DFT results

monoclinic La₂Ta₂O₇F₂ in C2/m, #12, n-type carriers by r²SCAN with spin–orbit coupling => S at carrier concentration 1e+18 cm⁻³ and T = 900 K -771 μV K⁻¹, S at carrier concentration 1e+19 cm⁻³ and T = 900 K -573 μV K⁻¹, S at carrier concentration 1e+20 cm⁻³ and T = 900 K -374 μV K⁻¹, S at carrier concentration 1e+21 cm⁻³ and T = 900 K -170 μV K⁻¹
orthorhombic MoO₃ in Pna2₁, #33, n-type carriers by HSE06 with spin–orbit coupling => S at carrier concentration 1e+18 cm⁻³ and T = 300 K -546 μV K⁻¹, S at carrier concentration 1e+19 cm⁻³ and T = 300 K -351 μV K⁻¹, S at carrier concentration 1e+20 cm⁻³ and T = 300 K -188 μV K⁻¹, S at carrier concentration 1e+21 cm⁻³ and T = 300 K -69 μV K⁻¹
hexagonal ordered Sr₀.₅Ca₀.₅P in P-62m, #189 by HSE06 with spin–orbit coupling => intrinsic conductivity per unit relaxation time (σ/τ) at T = 600 K 0.00012 ×10¹⁸ per Ω m s, intrinsic conductivity per unit relaxation time (σ/τ) at T = 900 K 0.0096 ×10¹⁸ per Ω m s
orthorhombic Tl₂BeF₄ in Pnma, #62 by r2SCAN => mean atomic volume 16.4 Å³/atom [measured: volume = 17.01 Å³/atom (300 K, diffraction)]
orthorhombic UP₂S₇ in Fddd, #70, temp. 600 K by r²SCAN+rVV10 => phonon thermal conductivity in the a direction inside one 100 nm grain 0.40 W/m-K, single-grain lattice thermal conductivity κ_l (b axis, 100 nm grain) 0.58 W/m-K, phonon thermal conductivity in the c direction inside one 100 nm grain 0.79 W/m-K
LaRu3B2 in P6/mmm by r2SCAN => average vibrational frequency of the lanthanum atoms 93 1/cm, average vibrational frequency of the ruthenium atoms 167 1/cm, average vibrational frequency of the boron atoms 460 1/cm
rhombohedral Zn₃Al₂Te₆ in R3, #146, mobile holes (h⁺) by HSE06 with spin–orbit coupling => S at carrier concentration 1e+18 cm⁻³ and T = 900 K 646 μV K⁻¹, S at carrier concentration 1e+19 cm⁻³ and T = 900 K 448 μV K⁻¹, S at carrier concentration 1e+20 cm⁻³ and T = 900 K 253 μV K⁻¹, S at carrier concentration 1e+21 cm⁻³ and T = 900 K 88 μV K⁻¹
rhombohedral TlSmS₂ in R-3m, #166, temp. 300 K by r²SCAN+rVV10 => phonon thermal conductivity in the a direction inside one 100 nm grain 1.9 W/m-K, single-grain lattice thermal conductivity κ_l (b axis, 100 nm grain) 1.9 W/m-K, phonon thermal conductivity in the c direction inside one 100 nm grain 0.87 W/m-K